Computed values

We ran DFT-r2SCAN on Pd6AgAu5 in Cmmm and found that its average volume of palladium atoms by Bader partitioning is 15.3 Å³, its average volume of silver atoms by Bader partitioning is 15.3 Å³ and its average volume of gold atoms by Bader partitioning is 17.6 Å³.
We ran DFT-HSE06 on monoclinic Cs6H2ClF3 in C2/m and found that its calculated E_gap is 4.46 eV.
When monoclinic LiCaInN2 in P21/c is calculated with DFT-r2SCAN, the r2SCAN E_g w/o SOC is 1.44 eV.
When ScCoGa2 in Pnma is calculated with DFT-r2SCAN, the reflectance at 450 nm is 48 %, the reflectance at 550 nm is 54 %, the reflectance at 633 nm is 53 % and the reflectance at 650 nm is 53 %.
We ran DFT-r2SCAN on tetragonal Pu5Ru3 in I4/mcm and found that its volume is 21.9 A^3/atom. Experiment gives it a volume of 20.63 Å³/atom (diffraction).
When the 119Sn Mössbauer parameters of monoclinic SnGe(PO4)2 in C2/m is calculated with DFT-r2SCAN, the δ_IS (Sn, rel. to CaSnO3 or SnO2) is 4.67 mm/s, the Mössbauer quadrupole splitting of tin is 0.70 mm/s, the V_zz(Sn) is -8.18 ×10²¹ V/m² and the η of the EFG at Sn is 0.41.
When triclinic C8H12Cl4N4S2Zn in P-1 is calculated with r²SCAN+rVV10, the shortest Zn–Cl bond length is 2.25 angstrom.
We ran DFT-r2SCAN on tetragonal YFeRhSi2 in I-4m2 and found that its bare plasma frequency ω_pl is 2.98 eV, its v_F,rms is 3.56 ×10⁵ m/s, its electrical resistivity times electron MFP is 20.7 ×10⁻¹⁶ Ω m², its minimum plasma frequency is 2.76 eV, its maximum plasma frequency is 3.38 eV and its resistivity scaling figure of merit ρλ for the best axis is 16.8 ×10⁻¹⁶ Ω m².
When tetragonal CeCoSb2 in P4/nmm is calculated with DFT-r2SCAN, the calculated E_gap is 0.00 eV.
When orthorhombic PtSn in Pnma is calculated with DFT-r2SCAN, the resistivity × MFP, worst axis is 23.9 ×10⁻¹⁶ Ω m².
When orthorhombic MgCr2O6 in Amm2 is calculated with r²SCAN+U, the elastic stiffness constant C11 is 210 GPa, the elastic stiffness constant C12 is 31.7 GPa, the elastic stiffness constant C13 is 24.1 GPa, the elastic stiffness constant C22 is 141 GPa, the elastic stiffness constant C23 is 48.1 GPa and the elastic stiffness constant C33 is 80.7 GPa.
When Sc2HfC2 in R-3m is calculated with DFT-r2SCAN, the V_zz(Sc) is 0.35 ×10²¹ V/m², the η of the EFG at Sc is 0.00, the modulus of the scandium nuclear quadrupole coupling e²Qq/h is 1.88 MHz, the frequency of the uppermost Sc NQR line is 0.403 MHz, the V_zz(Hf) is -3.37 ×10²¹ V/m² and the η of the EFG at Hf is 0.00.
When monoclinic RbAcW2O8 in C2/m is calculated with DFT-r2SCAN, the Rb 4p orbital occupancy per atom is 6.0, the Rb 4p-band center vs. VBM (occupied states) is -8.46 eV, the Ac 6d orbital occupancy per atom is 1.0, the Ac 6d-band center vs. VBM (occupied states) is -2.84 eV, the Ac 5f orbital occupancy per atom is 0.4 and the Ac 5f-band center vs. VBM (occupied states) is -2.17 eV.
When rhombohedral Mg2Pt3Ga2 in R-3m is calculated with DFT-r2SCAN, the DOS(E_F) is 0.20 per eV per atom.
We ran DFT-HSE06 on cubic Ba2LaReO6 in Fm-3m and found that its calculated minimum direct band gap is 1.31 eV.
When monoclinic Ag3PtRh3O8 in C2/m is calculated with DFT-r2SCAN, the volume is 13.6 A^3/atom.